Calculated properties

CoHfW in Fmmm / DFT-PBEsol / density of states within about 0.2 eV of the Fermi level: 0.810 states/eV per atom
Ga3InSe3Te in P3m1 / PET-OMAD-S+D3(BJ) (machine-learned potential) / shear modulus (Hill average): 19.83 GPa / Young's modulus (Hill average): 50.28 GPa / elastic constant C11: 79.66 GPa / elastic constant C12: 26.38 GPa / elastic constant C13: 15.37 GPa / elastic constant C33: 58.18 GPa
ISSb in Pnma, [010], [100] shear strain component = +1.5% / HSE06@PBE / calculated band gap: 2.18 eV [lab value: unstrained ISSb (paraelectric orthorhombic Pnma): band gap = 1.89 eV (single crystal, 300 K, optical absorption spectroscopy)]
Ge3Se3SnTe in Pm / SCAN / calculated smallest direct gap: 0.593 eV
Si2TiZr in Pmn2_1, under 7.5 GPa / DFT-PBE / volume: 15.6 Å³ per atom
CoHf2Ni3Si4 in C222 / DFT-PBE / density of states within about 0.2 eV of the Fermi level: 0.543 states/eV per atom / spin polarisation near the Fermi level: 2.84 % / largest spin moment on one atom: 0.594 μB
AsClCuGa in I2_12_12_1, under 2 GPa / DFT-PBE / mean electron effective mass: 0.09 electron masses
Pb3Si7 in I-4m2 / optB88-vdW (remark: doubtful: it includes the strain energy of another functional's geometry) / formation energy: 0.20 eV per atom